[DFT (PBE)] skutterudite cobalt triarsenide: bulk modulus B_0 = 114 GPa; vs experimental value: bulk modulus 101 GPa (skutterudite)
[hybrid DFT (HSE06)] sursassite (Mn2Al3Si3O11(OH)3): bulk modulus B_0 = 139 GPa
[optB86b-vdW] rock-salt sodium fluoride: bulk modulus B_0 = 48 GPa; vs experimental value: bulk modulus 46.5 GPa (rocksalt, 293 K)
[r2SCAN, Reuss's bound, as under hydrostatic pressure] NiSO4·H2O (C2/c): bulk modulus B_0 = 65 GPa; vs experimental value: bulk modulus 60 GPa (monoclinic kieserite type (alpha), high-pressure crystallography)
[DFT-LDA] zinc-blende ZnSe (F-43m): bulk modulus B_0 = 72 GPa; vs experimental value: bulk modulus 61.8 GPa
[AM05] smithsonite (zinc carbonate) (R-3c): bulk modulus B_0 = 124 GPa; vs experimental value: bulk modulus 124 GPa (compression equation of state)
[vdW-DF2] magnetite (iron(II,III) oxide) (Fd-3m): bulk modulus B_0 = 154 GPa; vs experimental value: bulk modulus 181.85 GPa (magnetite, ultrasonic)
[r2SCAN0] W (Im-3m): bulk modulus B_0 = 347 GPa; vs experimental value: bulk modulus 311 GPa (bcc, single crystal, 300 K, adiabatic)
[revPBE] thallium (P6_3/mmc): bulk modulus B_0 = 22 GPa; vs experimental value: bulk modulus 35.4 GPa
[r2SCAN0] chalcopyrite zinc germanium phosphide (I-42d): bulk modulus B_0 = 90 GPa; vs experimental value: bulk modulus 79 GPa (energy-dispersive x-ray diffraction in a diamond anvil cell)
[HSEsol, Reuss's bound, as under hydrostatic pressure] PbAlO(BO3) (Pnma): bulk modulus B_0 = 80 GPa
[DFT (PBEsol)] α-tungsten carbide: bulk modulus B_0 = 410 GPa; vs experimental value: bulk modulus 439 GPa (hexagonal)
[r2SCANh, Reuss's bound, as under hydrostatic pressure] β-gallium(II) sulfide: bulk modulus B_0 = 14 GPa; vs experimental value: bulk modulus 37 GPa
[revPBE+D3] rock-salt lithium chloride: bulk modulus B_0 = 38 GPa; vs experimental value: bulk modulus 31.5 GPa (single crystal, 298 K, single-crystal elastic constants)
[PET-OMat, Reuss's bound at 300 K, on a structure that the potential relaxed and DFT didn't] cerium hexaboride (Pm-3m): bulk modulus B_0 = 161 GPa; vs experimental value: bulk modulus 168 GPa (single crystal, 200 K, ultrasonic)
[BEEF-vdW] erbium orthovanadate (I4_1/amd): bulk modulus B_0 = 129 GPa; vs experimental value: bulk modulus 134 GPa (single crystal, single-crystal XRD in helium)